DFT results

r²SCAN+U predicts that Sr3Bi2Fe2O9 [Aem2] has a volume of 15.6 Å³/atom.
DFT (r2SCAN) predicts that LaBi (lanthanum bismuthide) [P4/mmm] (no spin) has a volume of 32.4 Å³/atom.
DFT (PBE) gives MgMnN2 [Fd-3m] a volume of 9.2 Å³/atom.
DFT (r2SCAN) predicts that Y3RhAl5 [R3m] has a volume of 19.5 Å³/atom.
DFT (r2SCAN) gives TlMn2Te2 [I4/mmm] a volume of 27.8 Å³/atom.
DFT (r2SCAN) gives LaB2N3 [Cm] a volume of 12.1 Å³/atom.
optB86b-vdW gives Ag2NO3 [I-42m] a volume of 15.2 Å³/atom.
DFT (r2SCAN) gives MnCr4VS8 [Pm] a volume of 17.1 Å³/atom.
DFT (r2SCAN) predicts that NaRa2IO6 [Fm-3m] has a volume of 15.3 Å³/atom.
hybrid DFT (HSE06) predicts that LiClO4 (lithium perchlorate) [F-43m] has a volume of 19.5 Å³/atom. Experiment gives LiClO4 (Pnma) a volume of 12.05 Å³/atom (diffraction).
r²SCAN+U gives Rb2NiF6 (rubidium hexafluoronickelate(IV)) [Fm-3m] a volume of 16.5 Å³/atom. Experiment gives it a volume of 16.83 Å³/atom (diffraction).
r²SCAN+rVV10 gives Pb2MnTe2I2 [R-3m] a volume of 34.3 Å³/atom.
DFT (r2SCAN) gives SrMnSn [P4/nmm] a volume of 28.1 Å³/atom. Experimentally, SrMnSn (P4/nmm) has a volume of 28.01 Å³/atom (diffraction).
DFT (r2SCAN) predicts that inverse Heusler Mn2CoSi has a volume of 11.2 Å³/atom.
DFT (r2SCAN) gives Rb2BaPa2O7 [I4/mmm] a volume of 18.7 Å³/atom.
DFT (r2SCAN) predicts that Mn2BiSb [P63/mmc] has a volume of 23.5 Å³/atom.
r²SCAN+rVV10 predicts that Gd2Mn7Bi9 [P-3m1] has a volume of 25.6 Å³/atom.
DFT (r2SCAN) gives Li3Mn2SnAs [P4mm] a volume of 17.7 Å³/atom.
DFT (PBE) predicts that AgBaYSe3 [Cmcm] has a volume of 27.5 Å³/atom. In experiments on it, the volume is 26.36 Å³/atom (diffraction).
r²SCAN+U+rVV10 predicts that CsFeO2 [Ima2] has a volume of 18.2 Å³/atom.
DFT (r2SCAN) gives K3LuF6 [Fm-3m] a volume of 19.4 Å³/atom.
DFT (r2SCAN) gives LiSmSn2 [Cmcm] a volume of 23.9 Å³/atom.
DFT (r2SCAN) predicts that Lu2ThPt2 [R-3] has a volume of 23.8 Å³/atom.
DFT (r2SCAN) predicts that Li3RuCu3 [P-3] has a volume of 14.8 Å³/atom.